Compound, Space group, System, Method, Remark, Result, observed
LiNbO3, Pm-3m, -, GW (G0W0 from LDA), -, calculated minimum direct energy gap 3.671 eV, "LiNbO3 (R3c): smallest direct gap = 4.0 eV (single crystal, 298 K, direct transition)"
I-gold(I) bromide, I41/amd, -, DFT (PBE), -, calculated minimum direct energy gap 1.738 eV, -
19H-silicon carbide, P3m1, -, r2SCAN meta-GGA, -, calculated minimum direct energy gap 3.521 eV, "SiC (cubic, F-43m): smallest direct gap = 6.0 eV (300 K)"
rhombohedral Bi1 Sb1 Se2 Te1, R3m, +0.75% biaxial strain in the (0001) plane, LDA (VWN), -, calculated minimum direct energy gap 0.245 eV, "unstrained Bi1 Sb1 Se2 Te1 (alloy, R-3m): band gap = 0.16 eV (300 K, onset of infrared transmittance)"
triclinic Fe2 O14 P4 Sr1, P-1, spins alternating (001) planes, PBEsol0, -, calculated minimum direct energy gap 4.589 eV; highest spin moment of any atom 4.091 μB, -
orthorhombic aluminum niobate (AlNbO4), Cmmm, -, HSE06@PBE, -, calculated minimum direct energy gap 3.390 eV, -
Mo1 S2 Te2 W1, -, "sheet, +1% biaxial strain in its plane", HSE06@PBE, -, calculated minimum direct energy gap 1.554 eV, -
tetragonal Ge1 Mg1 O2, P4mm, at 6 GPa, rev-vdW-DF2, -, calculated minimum direct energy gap 1.630 eV, -
xenotime yttrium phosphate, I41/amd, on the lattice of LuPO4, DFT (PBE), -, calculated minimum direct energy gap 6.371 eV, "unstrained YPO4 (I41/amd): optical gap = 8.55 eV (powder, 7 K, exciton peak in VUV luminescence excitation spectrum)"
Hf2 S1 Se3, -, sheet, PBE+SOC, -, calculated minimum direct energy gap 0.436 eV, -
monoclinic B3 O6 Sb1, C2, -, HSE06@PBE, -, calculated minimum direct energy gap 5.634 eV, -
Sn8S3Se3Te2, Pm, +3% uniaxial strain along [100], HSE06@PBE, -, calculated minimum direct energy gap 1.054 eV, -
Mg2TiSiO6, R3, +1.6% biaxial strain in the (10-10) plane, DFT (PBE), -, calculated minimum direct energy gap 3.336 eV, -
orthorhombic Al1 B3 N4, Imm2, -, GFN1-xTB (tight binding), doubtful: it relaxed to a cell whose proportions differ from the given one's by over 8%, calculated minimum direct energy gap 1.404 eV, -
cubic lead hafnate, Pm-3m, -, revPBE, -, calculated minimum direct energy gap 2.521 eV, "PbHfO3 (perovskite, Pbam): band gap = 3.4 eV (optical measurement)"
HfSiO4, I-4m2, -, HSE06@PBE, -, calculated minimum direct energy gap 5.785 eV, -